DFT results

formula  space group  case  method  remark  result  measured
Na2SnMoO6  R-3  -  SCAN  -  computed minimum vertical band gap 2.812 eV  -
GaScN2  P4/mmm  -  HSE03  -  computed Eg 0.45 eV  -
Al2PSb  R3m  -  PW91  -  heat of formation -0.35 eV atom⁻¹  -
Co3Al2GeO8  Imm2  -1.5% [100] uniaxial strain  DFT-PBEsol  -  lattice parameter along the a axis 5.482 Å; b-axis length 5.809 Å; c lattice constant 8.361 Å; ρ_calc 5.381 g/cm3; mean nearest-neighbor separation 1.865 Å; minimum first-shell distance around Ge 1.822 Å  -
Sn2SSe  R-3m  -  DFT (LDA)  doubtful: it includes the strain energy of another functional's geometry  heat of formation -0.54 eV atom⁻¹  -
NaCl-type HgS  -  -  PET-OMat-S (machine-learned potential)  -  volume 21.7 A^3/atom  HgS (F-43m): volume = 25.05 Å³/atom (diffraction)
TaO2  -  2D slab  DFT-PBEsol  -  mean nearest-neighbor separation 2.069 Å; thickness d from the bottommost to the topmost atom 2.243 Å; lattice parameter along the a axis 3.011 Å; average O-site bond length (3 nearest neighbors) 2.069 Å  -
Ir3Ni3GeSi2  P-6  (0001)-plane biaxial strain: -1.5%  DFT-PBE  -  density of states within about 0.2 eV of the Fermi energy 0.543 states/eV per atom; elastic strain energy 4.482 meV atom⁻¹; ⟨σ∥⟩ (tension positive) -3.884 GPa  -
Y3Sc3InN7  R3m  -  DFT-PBE  -  directional harmonic mean hole mass ⟨1/mh*⟩⁻¹ 0.649 m0  -
HfSi5N8  R-3m  -  DFT-PBEsol  -  directional harmonic mean hole mass ⟨1/mh*⟩⁻¹ 0.607 m0  -
HfSiO4  Cmmm  +1.5% [001] uniaxial strain  PET-OMat-S (machine-learned potential)  -  minimum optical phonon frequency ω_min at the Γ point (imaginary modes negative) 140.9 cm^-1  -
L10 CoNi  -  -  vdW-DF-cx  without LO-TO splitting  ω_max(Γ) 317 cm^-1  -
HfTiSe4  -  2D slab, εxx = +4%, other strain components zero, x ∥ shortest lattice vector  PET-OMAD-S (machine-learned potential)  -  elastic strain energy 10.67 meV atom⁻¹; σ2D (uniaxial, tensile positive) 2.215 N/m  -
PdFe  Pm-3m  -  DFT-r2SCAN  not the ground state  volume 14.0 A^3/atom  -
ZrCd  P4/nmm  -  DFT-PBE  -  volume 22.2 A^3/atom  -
Ta2Se8I  I422  -  PET-OMat-S (machine-learned potential)  -  heat of formation -0.55 eV atom⁻¹  -
Cd3ZnHgSeTe4  C222  -  DFT-r2SCAN  -  volume 32.6 A^3/atom  -
SrCoGeO4  Pnma  -  DFT-r2SCAN  -  total magnetic moment per atom 0.00 μB/atom  -
L10 FeNi  -  -  LAK  -  density of states within about 0.2 eV of the Fermi energy 0.678 states/eV per atom; Fermi velocity averaged over the Fermi surface 4.514 10⁵ m/s; spin polarization ratio near the Fermi energy -65.81 %; maximum site-projected spin moment 3.095 Bohr magnetons  Fe0.5Ni0.5 (alloy, Fm-3m): ordered moment = 2.54 μB (single crystal, for Fe, 300 K, disordered, neutron scattering)
GdPd3  Pm-3m  (110)-plane biaxial strain: -0.8%  DFT-r2SCAN  doubtful  density of states within about 0.2 eV of the Fermi energy 0.337 states/eV per atom; spin polarization ratio near the Fermi energy -1.35 %  -
WReSSe3  P3m1  4 GPa  PBE+D3(BJ)  -  computed Eg 0.00 eV  -
rock-salt BaTe  Fm-3m  -  DFT-PBEsol  -  volume 41.8 A^3/atom  volume = 42.62 Å³/atom (diffraction)
Mg4AuBi2Sb3  Pm  -1.2% [100] uniaxial strain  DFT-PBE  -  longest Au bond length in the first coordination shell 2.774 Å; avg. transverse strain εT 0.319 %  -
ScInN2  R-3m  at 8 GPa  DFT-r2SCAN  -  volume 11.6 A^3/atom  -
Cd4HfSnO8  P2/m  -  DFT-PBE  -  lattice parameter along the a axis 5.611 Å; b-axis length 3.239 Å; c lattice constant 10.29 Å; ρ_calc 7.766 g/cm3; mean nearest-neighbor separation 2.153 Å; interaxial angle β in the conventional cell 91.19 degrees  -
CsMgBr3  P63/mmc  -  DFT-PBEsol  -  static k value 9.1  -
Sn2ZrTiO6  P4/mmm  -  WC  without LO-TO splitting  ω_max(Γ) 761 cm^-1  -
Mg3GaAs  Pm-3m  -  RPBE+SOC  -  density of states within about 0.2 eV of the Fermi energy 0.567 states/eV per atom  -
post-perovskite CaIrO3  -  (001)-plane biaxial strain: +1%  DFT-PBE  -  lattice parameter along the a axis 3.242 Å; b-axis length 9.951 Å; c lattice constant 7.315 Å; ρ_calc 7.891 g/cm3; mean nearest-neighbor separation 2.092 Å; minimum first-shell distance around Ca 2.336 Å  CaIrO3 (Cmcm): a = 3.135, b = 9.876, c = 7.295 Å (2 K, diffraction, on the paper's own axes)
Ga6Te3Se2S  -  2D slab, uniaxial strain εxx = +6%, x ∥ shortest lattice vector  PBE+D3(BJ)  -  elastic strain energy 20.67 meV atom⁻¹; σ2D (uniaxial, tensile positive) 3.290 N/m  -
hcp Ni  P63/mmc  -  EAM (force field)  -  minimum optical phonon frequency ω_min at the Γ point (imaginary modes negative) 145.3 cm^-1  -
TiTaNbC3  P3m1  -  revTPSS  -  density of states within about 0.4 eV of the Fermi energy 0.312 states/eV per atom  -